First-principles data

Compound & Space group & System & Method & Result & measured \\
\hline
wurtzite MgO & P63mc, no. 186 & - & CAM-B3LYP & calculated band gap E_g 8.41 eV & MgO (Fm-3m): band gap = 7.8 eV \\
Zr2BC & Amm2, no. 38 & - & PET-MAD-S 1.6 (machine-learned potential) & minimum optical phonon frequency ω_min at the Γ point (imaginary modes negative) 206.6 cm-1 & - \\
TlScF6 & R-3, no. 148 & 10 GPa & MACE-MPA-0 (machine-learned potential) & mean atomic volume 12.8 A^3/atom & - \\
Cu2ZrP2 & P-3m1, no. 164 & uniaxial [0001] strain of +3% & PBEsol & DOS near E_F (about ±0.2 eV) 0.163 states/eV per atom; ΔE vs. the undeformed cell 7.876 meV/atom; σ_uniaxial (tensile > 0) 5.551 GPa & - \\